Calculated properties

Crystal; Symmetry; System; experiment; Method; Remark; Result
NbReS2Se2; P-6m2; -; -; r²SCAN+D3(BJ); -; density of states within about 0.2 eV of the Fermi level 0.679 states/eV per atom
MnTe; P63/mmc; 0.5 GPa; MnTe (P63/mmc) at ambient pressure: band gap = 1.27 eV; DFT-PBE; -; calculated band gap 0.00 eV
CaMnBO4; Ccc2; -; -; PBE+U; -; largest spin moment on one atom 3.880 μB
MnBi2Te4; -; two-dimensional crystal; -; LDA (VWN); -; net magnetic moment 0.71 μB per atom
HfZrTi2Si8; C222; +1.2% [100]/[001] shear strain; -; DFT-PBEsol; -; "density of states within about 0.4 eV of the Fermi level 0.342 states/eV per atom; energy relative to the unstrained cell 0.725 meV/atom; shear stress 1.297 GPa"
LaLuGeI2; -; two-dimensional crystal, under an in-plane biaxial strain of +1.2%; -; DFT-PBE; doubtful; electron affinity 4.19 eV
HfTaSe2Te2; -; sheet; -; DFT-PBE; -; density of states within about 0.2 eV of the Fermi level 0.453 states/eV per atom
SnCl4; P2/c; -; -; PBE+D3(BJ); -; static dielectric constant 7.7
NbV2Si6; C222; -; -; BLYP; -; density of states within about 0.2 eV of the Fermi level 0.510 states/eV per atom
CoCu; P-6m2; +2% strain along [11-20], no Poisson relaxation; -; MEAM (force field); -; "energy relative to the unstrained cell 3.978 meV/atom; uniaxial stress, positive in tension 5.335 GPa"
CoNiAl2; Imm2; -; -; DFT-PBEsol; -; "density of states within about 0.4 eV of the Fermi level 0.583 states/eV per atom; spin polarisation near the Fermi level -0.63 %; largest spin moment on one atom 0.349 μB"
La4NiMn2O10; I4/mmm; -; -; PBE+U; -; net magnetic moment 0.59 μB per atom